Computed values

Within r2SCAN+D3(BJ)-ATM, the (001) surface of HfTiO4 (space group P2/c) (10.2 Å film) is found to have an ionization potential of 7.10 eV. Within HSE06+D3(BJ), a neutral C antisite on the Ge site in a sheet of germanium carbide (supercell of 32 atoms) is found to have an ionization potential of 5.22 eV. A film with its surfaces parallel to the (0001) planes of carbon dioxide (ca. 8 Å thick) was studied in PBE+D3(BJ), where its ionization potential equals 8.76 eV. Within DFT-PBE, a (10-10)-oriented wurtzite zinc sulfide surface (space group P63mc, No. 186) (13.3 Å thick) is found to have an ionization potential of 6.01 eV. In the lab, ZnS (phase not stated) shows an ionisation energy of 7.5 eV (photothreshold). a (10-10)-oriented YAl2N3 surface (space group P-3m1, No. 164) (13.4 Å thick) was studied in HSEsol, where its ionization potential equals 2.85 eV. a (11-20)-oriented ordered PbTe0.5S0.5 surface (space group R-3m, No. 166) (10.9 Å thick) was studied in DFT-PBEsol, where its ionization potential equals 4.47 eV. A sheet of HfSnS4 (space group C2/m) (1 layer) was studied in DFT-PBEsol, where its ionization potential equals 6.39 eV. Within DFT-PBE, a (010)-oriented ordered Sn0.5Si0.5O2 surface (space group Cmmm, No. 65) (6.5 Å thick) is found to have an ionization potential of 7.51 eV. Within HSE06@PBE, a (0001)-oriented phenacite-type germanium nitride surface (7.7 Å thick) is found to have an ionization potential of 6.77 eV. Within r2SCAN+D4, an ultrathin sheet of aluminum monoselenide (space group C2/m, No. 12) (N = 2 layers) is found to have an ionization potential of 5.21 eV. a (110)-oriented zinc-blende gallium phosphide surface (3.8 Å thick) was studied in DFT-PBE, where its ionization potential equals 5.49 eV. Experimentally, the (110) surface of GaP (F-43m) has an ionisation energy of 5.98 eV (single crystal, (110) face, 1x1 surface). Within PBE+D3(BJ), the (010) surface of GaAl2P3 (space group Cc) (11.7 Å film) is found to have an ionization potential of 5.63 eV. Within HSE06@PBE, a (010)-oriented InAlPAs surface (space group Cc, No. 9) (12.2 Å thick) is found to have an ionization potential of 5.68 eV. a (110)-oriented Ba2AgSb surface (space group Fm-3m, No. 225) (11.6 Å thick) was studied in PBE0@PBE, where its ionization potential equals 3.18 eV. Within DFT-PBE, a (001)-oriented γ-TaNO surface (12.8 Å thick) is found to have an ionization potential of 5.92 eV. Within PBEsol+D3, a (110)-oriented aluminum antimonide surface (space group F-43m, No. 216) (11.0 Å thick) is found to have an ionization potential of 4.73 eV. Experiment gives it an ionisation energy of 5.22 eV (single crystal, (110) face, 2e+17 carriers per cm³, 300 K, p-type, photoemission threshold). Within DFT-PBEsol, a (11-20)-oriented Li2SnN2 surface (space group P-3m1, No. 164) (4.9 Å thick) is found to have an ionization potential of 4.31 eV. Within PBE+D3, a (100)-oriented MgCdHg3S5 surface (space group Imm2, No. 44) (8.3 Å thick) is found to have an ionization potential of 5.76 eV. An ultrathin sheet of Bi2Sb4Se3Te6 (space group C2/m, No. 12) (1-layer-thick film) was studied in HSE06@PBE, where its ionization potential equals 5.22 eV. Within DFT (LDA), an ultrathin sheet of In5GaSe6 (space group Cm, No. 8) (N = 2 layers) (remark: doubtful) is found to have an ionization potential of 5.54 eV. A sheet of ScGe2SbS5 (space group P3m1) (1 layer) was studied in rVV10 (remark: doubtful), where its ionization potential equals 5.49 eV. A sheet of BiSbTe3 (space group R3m) (2 layers) was studied in DFT (LDA), where its ionization potential equals 5.07 eV. Within DFT (LDA), an ultrathin sheet of α-tin monosulfide (space group Pnma, No. 62) (N = 2 layers) is found to have an ionization potential of 4.93 eV. As measured, SnS (Pnma) has an ionisation energy of 4.71 eV (single crystal, 300 K, XPS). Within DFT-PBE, a (110)-oriented chalcopyrite copper gallium diselenide surface (5.9 Å thick) is found to have an ionization potential of 5.28 eV. Within DFT-PBEsol, a (10-10)-oriented B4 zinc oxide surface (11.2 Å thick) is found to have an ionization potential of 5.85 eV. In the lab, it shows an ionisation energy of 8 eV ((10-10) face). Zr at the Bi position (site 2 of 2) in a sheet of Bi2InSbS2Te4 (sublattice concentration 1/4) was studied in r2SCAN+rVV10 (remark: doubtful), where its ionization potential equals 4.98 eV. a (001)-oriented α-magnesium hydride surface (12.0 Å thick) was studied in DFT-PBE, where its ionization potential equals 5.44 eV. An ultrathin sheet of chromium sulfide bromide was studied in DFT-PBE, where its ionization potential equals 5.87 eV. Within HSE06@PBE, a (110)-oriented ordered Ga0.5Al0.5N surface (space group P4/mmm, No. 123) (10.4 Å thick) is found to have an ionization potential of 5.10 eV. Within hybrid DFT (HSE06), a (10-11)-oriented CaAl2Si2-type BaCd2As2 surface (7.1 Å thick) is found to have an ionization potential of 4.04 eV. Within BLYP, a (010)-oriented tantalum pentoxide surface (space group Cmmm, No. 65) (19.5 Å thick) is found to have an ionization potential of 5.13 eV. A (010) film of LiBC5 (about 12 Å thick ({10-10} on the underlying hexagonal axes)) was studied in DFT (LDA), where its ionization potential equals 5.46 eV.